Formula, Space group, System, Functional, Remark, Cell volume per atom [A^3/atom], experiment
potassium thioantimonite, R3m, -, DFT-r2SCAN, -, 30.7, -
Cu4Ga2ScZr, P-6m2, -, r2SCAN+SOC, -, 15.1, -
InNa2Pb, F-43m, -, DFT (LDA), -, 25.2, -
iridium, R-3m, -, DFT-PBEsol, -, 14.1, Ir (Fm-3m): volume 14.15 Å³/atom (diffraction)
ScGa2Al3, P-4m2, -, DFT (LDA), -, 17.3, -
ordered In0.25Al0.75P, Amm2, at 6 GPa, DFT-HSE06, -, 20.4, -
MoZr4, I4/m, -, DFT-r2SCAN, -, 21.5, -
Cd3S3TeZn, R3m, -, DFT-HSE06, -, 26.2, -
Co2B, I4/mcm, +1.6% biaxial strain in the (001) plane, DFT-PBEsol, -, 8.5, unstrained Co2B (I4/mcm): volume 8.85 Å³/atom (diffraction)
La2N, P-3m1, -, optB88-vdW, -, 26.6, -
Ba2Ga3Si, P-6m2, -, DFT-PBEsol, -, 26.9, -
Mg2AgInSe4, I-42m, at 4 GPa, DFT-PBEsol, -, 24.9, -
yttrium oxide, Pbcn, at 15 GPa, DFT-r2SCAN, -, 13.0, Y2O3 (Ia-3) at ambient pressure: volume 14.87 Å³/atom (diffraction)
Ca5NbO6, C2/m, +1.2% uniaxial strain along [100], DFT-HSE06, -, 13.2, -
Be3Cd3Se4Te2, P3m1, -, TM, -, 24.1, -
Ta3NbV2C6, P3m1, -, DFT-PBEsol, -, 10.3, -
AgAuLaSi2, F222, -, BLYP, -, 21.2, -
Mo5Ti, P2/m, -, MACE-MPA-0 (machine-learned potential), -, 15.8, -
TlBiCl6, P312, -, vdW-DF, -, 30.7, -
B2PSb, R3m, -, DFT-r2SCAN, -, 14.8, -
CsO3RbSn2, R-3m, -, DFT-r2SCAN, -, 25.1, -
PtWZr6, I4/mmm, -, PET-MAD-S 1.6 (machine-learned potential), -, 21.0, -
Cd7Se6Te, R3m, -, DFT-HSE06, -, 29.8, -
SrAgBr6, P-1, -, DFT (LDA), -, 29.5, -
BaSr2Sb2, P-3m1, -, DFT-PBEsol, doubtful: two programs disagree under PBEsol, 40.5, -
HfS2, Fd-3m, -, PET-OMAD-S (machine-learned potential), -, 22.1, -
aluminum, R-3m, -, DFT-r2SCAN, -, 15.9, Al (Fm-3m): volume 16.60 Å³/atom (diffraction)
stannite Cu2SiTe4Zn, I-42m, -0.75% uniaxial strain along [110], PET-OMAD-S (machine-learned potential), -, 26.1, -
HfN3RuV, Imm2, -, PET-OMat-S (machine-learned potential), -, 10.8, -
H6K2Sn, Fm-3m, -, DFT-r2SCAN, -, 15.4, -
AuLa2Rh2, P2/m, -, DFT-PBEsol, -, 22.1, -
HfO8Sn3, Cmmm, -, BLYP, -, 13.0, -